DFT results

Within r2SCAN meta-GGA, CuZnGaS3 in C2221 is found to have a calculated band-gap energy of 1.5 eV.
rhombohedral GaLaO3 was studied in DD-RSH-CAM with spin-orbit coupling, where its offset of the lowest direct gap above the band gap calculated with DD-RSH-CAM equals 0.08 eV.
Bi4La2O6Te3 in C2/m, #12 was studied in r²SCAN+D4, where its density equals 8.48 g/cm^3.
AuCrS2 in R-3m was studied in DFT (PBE), where its average volume per atom equals 19 Å3/atom. In the lab, AuCrS2 (R3m) shows a volume of 18.78 Å³/atom (diffraction).
CoFeMnGe in F-43m, #216 was studied in DFT (PBE), where its calculated band-gap energy equals 0.0 eV. As measured, CoFeMnGe (F-43m) has a band gap of 0 eV (metallic, no gap).
BeBa2B6O12 in R3m, #160 was studied in r2SCAN meta-GGA, where its calculated smallest valence-to-conduction band separation at the same k-point equals 5.92 eV.
Within r²SCAN+D4, Te2Cl in C2/m is found to have an average volume per atom of 32 Å3/atom.
Ni3Cu2Na5O10 in C2/m, #12 was studied in r²SCAN+U, where its formation enthalpy equals -1.3 eV per atom.
Ag4SrAs2 in R-3m, #166 was studied in r2SCAN meta-GGA, where its formation enthalpy equals -0.4 eV per atom.
Within r2SCAN meta-GGA, Sn2Pd2Ce in P4/nmm, #129 is found to have a density of 8.72 g/cm^3, an E_coh per atom of 4.54 eV per atom and a DOS at the Fermi level of 0.55 per eV per atom.
Bi3Ba2Rb2 in I213, #199 was studied in r2SCAN meta-GGA, where its average volume per atom equals 46 Å3/atom.
CrCuOCl2 in C2/c, #15 was studied in DFT (PBE), where its formation enthalpy equals -0.9 eV per atom.
RuY3I3 in P21/m, #11 was studied in r2SCAN meta-GGA, where its average volume per atom equals 33 Å3/atom.
Within r2SCAN meta-GGA, Ga3Co5 in Cmmm, #65 is found to have a density of 9.03 g/cm^3, an energy relative to competing phases of 4 meV atom⁻¹, an E_coh per atom of 4.16 eV per atom and a DOS at the Fermi level of 0.27 per eV per atom.
Ba3GaSiH5 in R3m was studied in HSE06 hybrid DFT, where its calculated smallest valence-to-conduction band separation at the same k-point equals 1.50 eV.
Within r2SCAN meta-GGA, Li4MoO5 in P-1 is found to have a shear modulus μ of 57 GPa and a modulus of elasticity in tension of 141 GPa.
Within DFT (PBE), CaNa2Br4 in Cmmm, #65 is found to have a density of 3.01 g/cm^3, an energy relative to competing phases of -3 meV atom⁻¹ and an E_coh per atom of 3.16 eV per atom.
VFe4B8 in Immm was studied in r2SCAN meta-GGA, where its average volume per atom equals 8 Å3/atom.
Within r2SCAN meta-GGA, MnS2 in R-3m, #166 is found to have a density of 3.08 g/cm^3, an energy relative to competing phases of 8 meV atom⁻¹ and an E_coh per atom of 3.82 eV per atom. Experiment gives MnS2 (Pa-3) a density of 3.46 g/cm³.
InKTe2 in I-4m2, #119 was studied in HSEsol, where its calculated smallest valence-to-conduction band separation at the same k-point equals 1.63 eV and its density equals 4.80 g/cm^3.
Within r2SCAN meta-GGA, NiFeSe2 in P4/nmm is found to have a net magnetization of 0.0 μB/atom.
Within r2SCAN meta-GGA, In2RbSbO6 in P1, #1 is found to have a formation enthalpy of -1.8 eV per atom.
Within HSE06 hybrid DFT, CrNaTe2 in P-3m1, #164 is found to have a calculated band-gap energy of 0.8 eV.
2H-MoTe2 was studied in r²SCAN+rVV10, where its net magnetization equals 0.0 μB/atom.